monoclinic PdCrO2 in C2/m, monoclinic, +3% uniaxial strain along [010] by LDA => density of states within about 0.4 eV of the Fermi level 0.321 states/eV per atom, largest spin moment on one atom 2.002 μB, energy relative to the unstrained cell 7.000 meV/atom, uniaxial stress, positive in tension 7.073 GPa [measured: unstrained PdCrO2 (delafossite, R-3m): ordered moment 2.2 μB (single crystal, for Cr, 2 K, single-crystal neutron diffraction)]
cubic ZnMn2Se4 in Fd-3m, cubic, +1.5% uniaxial strain along [001], other dimensions held by PW91 => density of states within about 0.4 eV of the Fermi level 0.401 states/eV per atom, spin polarisation near the Fermi level 67.71 %, largest spin moment on one atom 3.787 μB
trigonal BaSrPt2As2 in P-3m1, trigonal by PET-OMAD-S (machine-learned potential) => shear modulus (Hill average) 25.09 GPa, Young's modulus (Hill average) 67.45 GPa, elastic constant C11 137.5 GPa, elastic constant C12 99.80 GPa, elastic constant C13 37.87 GPa, elastic constant C33 80.17 GPa
trigonal KBa2Ta3O9 in P-3m1, trigonal by MACE-MPA-0 (machine-learned potential) => volume 13.8 Å³ per atom
tetragonal CoNi2Al3 in P4/mmm, tetragonal, +6.75% shear strain between [100] and [001] by PBE+rVV10L => calculated band gap 0.00 eV
monoclinic Zr3Nb2Cr3N8 in Pm, monoclinic, on the lattice of Ti3Nb2Cr3N8 by HSE06 => net magnetic moment 0.43 μB per atom
Si2GeC in P-4m2, -1.6% uniaxial strain along [110] by rSCAN => density of states within about 0.2 eV of the Fermi level 0.197 states/eV per atom, mean Fermi velocity 5.214 10⁵ m/s
monoclinic NaLiAs2Se4 in Cm, monoclinic, -1% uniaxial strain along [010] by PBEsol => longest distance from As to its first shell of neighbours 2.770 Å, mean transverse strain 0.279 %
Pt8GeSi3 in Pm by r²SCAN (remark: doubtful: it includes the strain energy of another functional's geometry) => formation energy -0.57 eV per atom
orthorhombic Sc2InAlN4 in Pmmm, orthorhombic, at 20 GPa by LDA => calculated smallest direct gap 0.638 eV
rhombohedral Ca3WO6 (tricalcium tungstate) in R-3, rhombohedral, -1% biaxial strain in the (0001) plane by r²SCAN => lattice constant a 9.296 Å, lattice constant c 11.12 Å, density 4.790 g/cm³, mean distance to the nearest neighbour 2.041 Å, shortest distance from W to its first shell of neighbours 1.930 Å, longest distance from W to its first shell of neighbours 1.938 Å
TiSiC2 in P3m1 by PBEsol (remark: doubtful) => mean electron effective mass 0.26 electron masses
monoclinic Sc2FeSi2 in C2/m, monoclinic by PBE => formation energy -0.77 eV per atom
rhombohedral Zr3CN in R-3, rhombohedral by PBEsol => volume 14.6 Å³ per atom
monoclinic CoRuNi2Ge4 in Pm, monoclinic by PET-OMat-S (machine-learned potential) => formation energy -0.25 eV per atom
tetragonal RbSn2PCl6 in P4/mmm, tetragonal by PBEsol => density 3.140 g/cm³, mean distance to the nearest neighbour 2.863 Å, lattice constant a 5.277 Å, lattice constant c 10.76 Å, mean distance from the Sn site to its 6 nearest neighbours 2.665 Å
InGaO3 in Cm, +1.5% shear strain between [010] and [100] by PBE => calculated band gap 1.04 eV [measured: unstrained InGaO3 (β-Ga2O3 type, C2/m): band gap 3.3 eV (approximate)]
trigonal CdSiCS in P3m1, trigonal, -1% uniaxial strain along [0001] by HSE06 => calculated smallest direct gap 2.090 eV
hexagonal SiC (silicon carbide) in P-6m2, hexagonal, -1% uniaxial strain along [1-100] by GFN1-xTB (tight binding) (remark: without LO-TO splitting) => highest zone-center phonon frequency 906 cm⁻¹ [measured: unstrained SiC (3-layer polytype, F-43m): highest zone-centre phonon 795 cm⁻¹ (Raman)]
Ba2HfSi2O8 in P4bm by MACE-MPA-0 (machine-learned potential) => formation energy -3.25 eV per atom
CaAl2HfO6 in R32, at 9 GPa by PBEsol => lattice constant a 5.158 Å, lattice constant c 12.28 Å, density 6.490 g/cm³, mean distance to the nearest neighbour 1.911 Å, shortest distance from O to its first shell of neighbours 1.837 Å, longest distance from O to its first shell of neighbours 2.035 Å
Tb5Pr4Fe4Hg5 in P4/mmm by PBE => lattice constant a 10.86 Å, lattice constant c 3.767 Å
Fe7Co in Im-3m by PBE (remark: doubtful: it includes the strain energy of another functional's geometry) => formation energy 0.06 eV per atom
cubic Sc3PbC in Pm-3m, cubic, +1.5% biaxial strain in the (001) plane, other dimensions held by PET-MAD-S 1.6 (machine-learned potential) => energy relative to the unstrained cell 5.965 meV/atom, mean in-plane stress, positive in tension 3.229 GPa
tetragonal Ba6VSiO10 in I-42m, tetragonal by MACE-MPA-0 (machine-learned potential) => volume 18.1 Å³ per atom
tetragonal Ag4AsI in I4/mmm, tetragonal by LDA => calculated band gap 0.00 eV
monoclinic HfSnS4 in P2/m, monoclinic by PET-MAD-S 1.6+D3(BJ) (machine-learned potential) => lowest optical phonon at the zone centre (negative if imaginary) 60.93 cm⁻¹
B4 magnesium sulfide, started as Cmc21 by PBEsol => formation energy -1.42 eV per atom [measured: MgS (Fm-3m): formation enthalpy -351.6 kJ/mol (298 K)]
orthorhombic Ag2GaAlS4 in Aem2, orthorhombic by LDA (remark: doubtful: the gap is so narrow that the bands may be inverted) => hole mass (harmonic mean over directions) 0.839 m_e
rhombohedral NbMoCN in R3m, rhombohedral by WC => density of states within about 0.2 eV of the Fermi level 0.389 states/eV per atom, mean Fermi velocity 5.231 10⁵ m/s
tetragonal MnCoPt6 in P4/mmm, tetragonal, +4.5% shear strain between [001] and [100] by PBEsol => density of states within about 0.2 eV of the Fermi level 1.189 states/eV per atom, spin polarisation near the Fermi level -25.57 %, largest spin moment on one atom 3.681 μB, energy relative to the unstrained cell 11.37 meV/atom, shear stress 5.713 GPa
orthorhombic CsGaSeTe in Fmmm, orthorhombic by RPBE (remark: doubtful) => mean electron effective mass 0.49 electron masses